Calculated properties

As measured, PbSe2Ta (P-6m2) has a volume of 23.96 Å³/atom (diffraction). According to r2SCAN, PbSe2Ta (space group P-6m2, No. 187) has a cell volume per atom of 23 Å3/atom.
According to r2SCAN, of the electrons alone, at long wavelengths, AsTeS2 (space group P1) has a linear birefringence of 0.355 and an index of refraction (n) of 2.476.
At the G₀W₀@r2SCAN level, ThRu2Al10 (space group Cmcm) shows an inelastic lifetime τ of 2 eV electrons in the G0W0 approximation of 11.3 fs, a hot-electron inelastic mean free path at 2 eV calculated with G0W0 of 2.4 nm, a hot-electron inelastic mean free path at 5 eV calculated with G0W0 of 0.6 nm, a G0W0 quasiparticle lifetime of holes 2 eV below the Fermi level of 11.1 fs and a hole IMFP at 2 eV (G0W0) of 2.5 nm.
According to r2SCAN, the (11-23) face of CdMg3Rh4 (space group R-3m, No. 166) has a surface energy of 1.8 J/m^2.
According to r2SCAN, Ti3Rh2In3 (space group P-62m) has a cell volume per atom of 18 Å3/atom.
At the r2SCAN level, UHSe (space group P-6m2) shows a heat of formation of -1.2 eV atom⁻¹.
According to r2SCAN, the (001) face of IrSeSn (space group P21/c, No. 14) has a surface energy of 1.1 J/m^2.
According to HSE06, AlO6TeY (space group P-31c, No. 163) (temperature: 300) has a lattice thermal conductivity along the c axis at 300 K (BTE, HSE06) of 9.67 W/m-K.
According to AMSET (on r2SCAN's bands), P2Ru2Th (space group Pnma, No. 62) has an electron drift mobility in the photodiode of 23.4 cm²/Vs and a μh (photodiode) of 81.2 cm²/Vs.
At the r2SCAN level, Mo3O12Sc2 (space group Pbcn, No. 60) shows a theoretical density of 3.06 g/cm3, a ΔE vs. competing phases of -67 meV atom⁻¹ and a cohesive energy (E_coh) of 6.14 eV atom⁻¹.
According to phonons at Γ and the response to a field (r2SCAN+rVV10), MgCd2Se3 (space group Cmc21) (temperature: 600, bands: hse06, carriers: electrons, doping: 19) has an ε_static as supplied to AMSET of 8.4 and an effective POP energy of 28 meV.
In experiments on SnTe (NaCl type, Fm-3m), the band gap is 0.18 eV (at L). At the HSE06 level, SnTe (space group R3m, No. 160) shows a computed bandgap energy of 0.3 eV.
When BaGe2Li2Mg2 (R-3m) is measured, the volume is 22.88 Å³/atom (298 K, diffraction). According to r2SCAN+rVV10, BaGe2Li2Mg2 (space group R-3m, No. 166) has a cell volume per atom of 23 Å3/atom.
According to HSE06+D3, HfSSe (space group P3m1, No. 156) has a magnetic moment per atom of 0.0 μ_B/atom.
At the r2SCAN level, the (11-3) face of Ge2Sc5 (space group C2/c, No. 15) shows a work function of 3.5 eV.
According to HSE06, AuCuS (space group Cmme, No. 67) has a computed min. direct gap of 2.75 eV, a theoretical density of 7.14 g/cm3 and a ΔE vs. competing phases of 5 meV atom⁻¹.
At the r2SCAN level, the (112) face of B2CoW2 (space group Immm, No. 71) (spin-paired calculation) shows a surface energy of 3.3 J/m^2.
At the r2SCANh level, Zn2SiS4 (space group I-4) shows a magnetic moment per atom of 0.0 μ_B/atom.
At the phonons alone in r2SCAN, at 300 K level, CoSi2Y (space group Cmcm, No. 63) shows an electron mean free path at 300 K of 5.4 nm and a resistivity due to electron-phonon scattering at 300 K of 24.40 μΩ-cm.
At the HSEsol level, ZnBeO2 (space group Pna21) (remark: without LO-TO splitting) shows a maximum zone-center phonon frequency (no LO-TO splitting) of 836 cm-1.
At the r2SCAN level, the (11-2) face of Cd2O5Te (space group C2/c, No. 15) (remark: perhaps lowered by a distortion) shows a surface energy of 0.8 J/m^2.
At the r2SCAN level, Cl12Sc7 (space group R-3, No. 148) shows a maximum local magnetic moment of 0.53 μB and a saturation magnetization of 0.00 T.
According to r2SCAN, RbAlTi3O8 (space group Cm) has a shear modulus of 65 GPa and an elastic modulus (E) of 171 GPa.
According to r2SCAN, the (10-10) face of Al5SnSr5 (space group P-6m2, No. 187) has a surface energy of 0.8 J/m^2.
At the HSE06 level, Al2Cu2SeTe3 (space group C2, No. 5) shows a computed min. direct gap of 2.05 eV.
According to r2SCAN, CoGaTi (space group P-62m, No. 189) has a cell volume per atom of 13 Å3/atom.
Experimentally, MnNi4 (alloy, Fm-3m) has a Young's modulus of 191 GPa (nanoindentation). According to r2SCAN, MnNi4 (space group Cmmm, No. 65) has a shear modulus of 100 GPa and an elastic modulus (E) of 256 GPa.
At the a calculation of the electrons' pair interaction (RPA screening on LDA's bands) level, NiV3Zr2 (space group P63/mmc, No. 194) shows a screened Coulomb parameter N(EF)⟨W⟩_FS of 0.31.
At the r2SCAN, with independent particles level, NiSiSr (space group P-6m2, No. 187) shows an extinction coefficient κ of the film at a wavelength of 365 nm of 1.48 and a real part of the film's complex refractive index at 365 nm of 1.43.
At the strained cells' levels (r2SCAN, without spin-orbit coupling) level, Zn2TeSe (space group P-4m2) (temperature: 300, bands: hse06, carriers: electrons, doping: 19) shows a deformation potential Ξ of the conduction band of 5.1 eV.
At the r2SCAN level, the (112) face of Ir2Nb (space group I41/amd, No. 141) shows a surface energy of 2.8 J/m^2.
At the strained cells' levels (r2SCAN, without spin-orbit coupling) level, chalcopyrite AgInS2 (temperature: 600, bands: hse06, carriers: electrons, doping: 19) shows a deformation potential Ξ of the conduction band of 4.1 eV.